Volume: theory against experiment

NaGeSbO5 (Pna21): calculated: DFT-r2SCAN 14.06 Å³/atom | experiment: 14.04 Å³/atom (diffraction)
quartz-type BPO4 (P3221): calculated: DFT-PBE 10.01 Å³/atom | experiment: 9.48 Å³/atom (diffraction)
C5H10N2NiO8 (P-1): calculated: r2SCAN+rVV10 9.068 Å³/atom; rVV10 9.331 Å³/atom; BEEF-vdW 9.885 Å³/atom; DFT (LDA) 8.531 Å³/atom | experiment: 9.37 Å³/atom (200 K, diffraction)
α-ZrSb2: calculated: DFT-r2SCAN 24.77 Å³/atom; r2SCAN+rVV10 24.47 Å³/atom | experiment: 24.13 Å³/atom (diffraction)
C9H8N4O2S (P-1): calculated: r2SCAN+rVV10 9.78 Å³/atom | experiment: 10.30 Å³/atom (120 K, diffraction)
HoH2 (Fm-3m): calculated: DFT-r2SCAN 11.31 Å³/atom | experiment: 11.48 Å³/atom (diffraction)
Sr2LaTa3O11 (Immm): calculated: DFT-HSE06 14.34 Å³/atom; DFT-r2SCAN 14.34 Å³/atom | experiment: 13.71 Å³/atom (diffraction)
(NH4)2PO2NH2S (P-1): calculated: r2SCAN+rVV10 9.34 Å³/atom | experiment: 9.70 Å³/atom (diffraction)
C2H8N2 (P21/c): calculated: PET-OMAD-S+D3(BJ) (machine-learned potential) 6.534 Å³/atom; HSE06+D3 7.033 Å³/atom; r2SCAN+D4 6.86 Å³/atom; r2SCAN+D3(BJ) 6.778 Å³/atom; r2SCAN+rVV10 6.86 Å³/atom; rVV10 6.945 Å³/atom | experiment: 7.19 Å³/atom (296 K, diffraction)
C6H13N15O5 (P-1): calculated: r2SCAN+rVV10 8.8 Å³/atom | experiment: 9.20 Å³/atom (140 K, diffraction)
Ba3P3I2 (Pnma): calculated: r2SCAN+rVV10 34.69 Å³/atom | experiment: 35.46 Å³/atom (diffraction)
CsNdHgSe3 (Cmcm): calculated: DFT-r2SCAN 33.32 Å³/atom; DFT-HSE06 33.62 Å³/atom; r2SCAN+rVV10 32.14 Å³/atom | experiment: 31.80 Å³/atom (153 K, diffraction)